## SrPtZn (P4/nmm, tetragonal)
DFT (LDA) results
average DOS within approximately ±0.2 eV of the Fermi level: 0.347 states/eV per atom

## ordered Hg0.2Zn0.8Te (I-4m2, tetragonal), shear strain of +3.6% between the [100] and [001] directions
hybrid DFT (HSE06) results
computed energy gap: 1.48 eV

## Ba2In2O5 (P2_1/c, monoclinic)
DFT (LDA) results
volume per atom: 21.8 Å3/atom
lab value: Ba2In2O5 (Ima2): volume = 16.97 Å³/atom (diffraction)

## Y2Si3Al3 (Pmmm, orthorhombic)
DFT (LDA) results
E_f: -0.40 eV per atom

## GaAl2N3 (Imm2), -0.75% uniaxial strain along [001]
HSE06+BSE results
n(589 nm) with excitonic effects: 2.325
lab value: GaAl2N3 (alloy, P63mc): refractive index = 2.176 (film, in the basal plane, prism coupling at 632.8 nm)

## PdNi5 (P-6m2, hexagonal)
DFT (PBEsol) results
polycrystalline shear wave velocity: 2.793 km/s
ΘD (elastic): 416.5 K

## InAlB2N4 (Pm), -1.5% uniaxial strain along [001]
DFT (r2SCAN) results
longest center-to-vertex distance in the Al coordination polyhedron: 1.962 Å
mean transverse strain ε_trans: 0.371 %

## WNbGe2 (P-6m2)
PET-OMAD-S (machine-learned potential) results
E_f: -0.12 eV per atom

## AuGaTe2 (I-42d, tetragonal), +2.4% axial strain in the [110] direction
DFT (PBEsol) results
mean transverse strain ε_trans: -0.796 %

## spinel MgIn2Se4
DFT (r2SCAN) results
calculated density: 5.197 g/cm3
average nearest-neighbour interatomic distance: 2.640 Å
cell parameter a: 11.34 Å
average distance between In and its 6 nearest neighbours: 2.756 Å

## Ga2S2Te (Cc, monoclinic)
DFT (r2SCAN) results
volume per atom: 26.1 Å3/atom

## In5Ga2P7 (R3m, rhombohedral)
DFT (r2SCAN) results
E_f: -0.39 eV per atom

## KNi2Se2 (I4/mmm, tetragonal), external pressure of 4 GPa
mBEEF results
average DOS within approximately ±0.2 eV of the Fermi level: 1.017 states/eV per atom

## CaLaPdAu (Amm2, orthorhombic)
MACE-MPA-0 (machine-learned potential) results
remark: without LO-TO splitting
highest phonon wavenumber at q = 0 (without LO–TO splitting): 154 cm-1

## Sb2O3 (P21/c), -1.2% biaxial strain in the (010) plane
GW (G₀W₀@HSE06) results
computed lowest direct band-gap energy E_dir: 3.970 eV
lab value: unstrained Sb2O3 (orthorhombic, Pccn): optical gap = 3.3 eV

## CdPb2S3 (Immm)
DFT (r2SCAN) results
computed energy gap: 0.90 eV

## ordered Sc0.75Al0.25N (C2/m, monoclinic), -0.75% (001) biaxial strain
DFT (r2SCAN) results
cell parameter a: 10.23 Å
cell length b: 3.090 Å
cell parameter along the c axis: 5.435 Å
calculated density: 4.267 g/cm3
average nearest-neighbour interatomic distance: 2.157 Å
smallest first-neighbour distance of nitrogen: 2.109 Å

## Sc2RhNi (P4/mmm, tetragonal)
vdW-DF-cx results
remark: without LO-TO splitting
highest phonon wavenumber at q = 0 (without LO–TO splitting): 308 cm-1

## BSi2As (I-42d, tetragonal)
DFT (r2SCAN) results
volume per atom: 16.2 Å3/atom

## LaMoN2 (P4/mmm, tetragonal)
PET-OMat-S (machine-learned potential) results
compression modulus: 177 GPa

## NbNi2 (I4/mmm, tetragonal)
DFT (PBEsol) results
compression modulus: 221 GPa

## AuFeI4 (I-4, tetragonal)
AM05 results
remark: not the ground state
volume per atom: 35.8 Å3/atom

## SrLi2S2 (P-3m1, trigonal)
r2SCAN+rVV10 results
volume per atom: 20.2 Å3/atom

## InAl2NAs2 (Imm2), -0.75% biaxial strain in the (100) plane
DFT (r2SCAN) results
frequency of the lowest Γ-point optical mode (negative values denote imaginary frequencies): 103.7 cm-1

## TiNbTa4C6 (C2/m, monoclinic)
r2SCAN+SOC results
E_f: -0.82 eV per atom

## SrAl2S2Se2 (Cccm, orthorhombic), at the lattice parameters of SrGa2S2Se2
hybrid DFT (HSE06) results
computed lowest direct band-gap energy E_dir: 4.318 eV

## ZrSe2 (R-3m)
HSE06+D3 results
computed lowest direct band-gap energy E_dir: 1.851 eV
lab value: ZrSe2 (P-3m1): smallest direct gap = 1.61 eV

## Sn2Si2CGe3 (Amm2, orthorhombic), external pressure of 8 GPa
hybrid DFT (HSE06) results
remark: without LO-TO splitting
highest phonon wavenumber at q = 0 (without LO–TO splitting): 587 cm-1

## Rb2SeF6 (Fm-3m, cubic)
DFT (PBEsol) results
computed lowest direct band-gap energy E_dir: 4.415 eV

## YNbO4 (F-43m, cubic)
r2SCAN+D3(BJ)-ATM results
E_f: -3.11 eV per atom

## Sr2ZnO3 (Immm, orthorhombic)
DFT (r2SCAN) results
volume per atom: 14.6 Å3/atom

## CaAlLaGa (F-43m, cubic)
DFT (r2SCAN) results
electron-phonon resistivity at 300 K: 43.7 μΩ cm